DFT results

Q: What does GW (G₀W₀@PBE) give for HgPbSeTe (P6_3mc, No. 186) (+2.4% biaxial strain in the (0001) plane)?
A: The theoretical direct gap E_g,dir is 0.707 eV.

Task: estimate the PBE result for MgZn3Se4 (Pmm2).
Answer: theoretical direct gap E_g,dir 1.427 eV

Q: What does HSE06@PBE give for Zr2PbBaO6 (Pmm2, No. 25) (+1.5% uniaxial strain along [001])?
A: The theoretical direct gap E_g,dir is 5.022 eV.

Q: What does GW (G₀W₀@PBEsol) give for InAlAsSb (Pmm2, No. 25)?
A: The theoretical direct gap E_g,dir is 0.709 eV.

Task: estimate the HSEsol result for PbSiP2 (R3m, No. 160) (at 2 GPa).
Answer: theoretical direct gap E_g,dir 1.401 eV

Q: What does r2SCAN+D3(BJ)-ATM give for Ti2ZrHfO8 (Pmm2, No. 25) (+1.5% shear strain between [001] and [010])?
A: The theoretical direct gap E_g,dir is 2.631 eV.

Q: What does PBE give for dicesium tin hexaiodide double perovskite (-2.25% uniaxial strain along [111])?
A: The theoretical direct gap E_g,dir is 0.224 eV.

Task: estimate the r2SCAN result for diniobium pentoxide (Pbam, No. 55) (+1.5% biaxial strain in the (001) plane).
Answer: theoretical direct gap E_g,dir 3.049 eV
In experiments on unstrained Nb2O5 (orthorhombic T-phase, Pbam), the band gap is 3.42 eV (powder, UV-vis spectroscopy).

Q: What does RPBE+D3 give for SnGeSi2O8 (Cmm2, No. 35) (+3.6% uniaxial strain along [100])?
A: The theoretical direct gap E_g,dir is 2.331 eV.

Task: estimate the PBE0 result for ordered Ge0.25Si0.75 (P3m1, No. 156) (+2.4% biaxial strain in the (0001) plane) (remark: doubtful: the step to a band edge, which was taken from another method's bands, may not hold here).
Answer: theoretical direct gap E_g,dir 1.609 eV

Task: estimate the HSE06 result for AlGaSc2O6 (P-6m2, No. 187) (-1.6% uniaxial strain along [0001]).
Answer: theoretical direct gap E_g,dir 5.283 eV

Task: estimate the GW (G₀W₀@PBE) result for 3R-WS2 (R3m).
Answer: theoretical direct gap E_g,dir 2.411 eV
In experiments on WS2 (R3m), the smallest direct gap is 2.06 eV (3R, 77 K, A exciton transition energy, exciton binding not added).

Q: What does HSE06+D3(BJ)-ATM give for wurtzite GaN (P63mc)?
A: The theoretical direct gap E_g,dir is 2.923 eV.
In experiments on GaN (P63mc), the band gap is 3.39 eV (300 K).

Q: What does HSE06@PBE give for Zn3SSe2 (Cmc2_1, No. 36) (-1.5% biaxial strain in the (100) plane)?
A: The theoretical direct gap E_g,dir is 2.723 eV.

Q: What does HSE06 give for Cr4BiLiO8 (Imm2, No. 44)?
A: The theoretical direct gap E_g,dir is 3.432 eV and the largest atomic spin magnetic moment is 2.876 μ_B.

Q: What does LDA give for Sc3InN4 (C2/m) (+2% biaxial strain in the (001) plane, other dimensions held)?
A: The theoretical direct gap E_g,dir is 1.365 eV.

Task: estimate the PBE0@PBE result for a sheet of MgCl2.
Answer: theoretical direct gap E_g,dir 8.245 eV

Q: What does PBE give for InKClBr (P4mm, No. 99) (on the lattice of TlInClBr)?
A: The theoretical direct gap E_g,dir is 2.804 eV.

Q: What does GW (G₀W₀@PBE) give for WMoO4 (P-6m2) (-2% biaxial strain in the (0001) plane)?
A: The theoretical direct gap E_g,dir is 2.236 eV.

Q: What does GW (G₀W₀@LDA) give for thallium calcium bromide (Pm-3m, No. 221)?
A: The theoretical direct gap E_g,dir is 5.518 eV.

Task: estimate the HSEsol result for La4N3F3 (P2/m, No. 10) (-4.5% biaxial strain in the (001) plane, other dimensions held).
Answer: theoretical direct gap E_g,dir 2.036 eV

Q: What does optB88-vdW give for ordered InSe0.5S0.5 (R3m, No. 160) (+0.75% biaxial strain in the (0001) plane) (remark: doubtful: the gap is so narrow that the bands may be crossed or inverted)?
A: The theoretical direct gap E_g,dir is 0.142 eV.

Q: What does LAK give for caesium dihydrogen phosphate (P2_1/m, No. 11) (+1.5% biaxial strain in the (001) plane)?
A: The theoretical direct gap E_g,dir is 5.417 eV.

Q: What does GLLB-SC give for CdTeMoO6 (P-421m)?
A: The theoretical direct gap E_g,dir is 4.806 eV.
Measurements on it find a band gap of 3.59 eV (tetragonal).

Task: estimate the HSE06@PBE result for rubidium bromide (Pm-3m, No. 221).
Answer: theoretical direct gap E_g,dir 5.825 eV
In the lab, RbBr (rocksalt, Fm-3m) shows a band gap of 7.4 eV.

Task: estimate the HSE06 result for Ge2HfTiO6 (Amm2, No. 38) (on the lattice of Sn2HfTiO6).
Answer: theoretical direct gap E_g,dir 3.671 eV

Task: estimate the GLLB-SC result for Cd4Zn2Se3Te3 (Cm).
Answer: theoretical direct gap E_g,dir 1.090 eV

Q: What does RPBE give for In2GaAlO6 (R3) (at 4 GPa)?
A: The theoretical direct gap E_g,dir is 2.614 eV.

Q: What does PBE give for ordered Hf0.5Zr0.5O2 (I-4m2, No. 119)?
A: The theoretical direct gap E_g,dir is 4.252 eV.

Task: estimate the HSEsol result for ordered Sn0.5Ge0.5O2 (P-42_1m, No. 113).
Answer: theoretical direct gap E_g,dir 2.721 eV

Q: What does PBE give for Si2GeO6 (C222) (-0.8% uniaxial strain along [100])?
A: The theoretical direct gap E_g,dir is 4.516 eV.

Q: What does HSE06 give for a sheet of MoS2 (+2% uniaxial strain along a shortest lattice vector)?
A: The theoretical direct gap E_g,dir is 2.048 eV.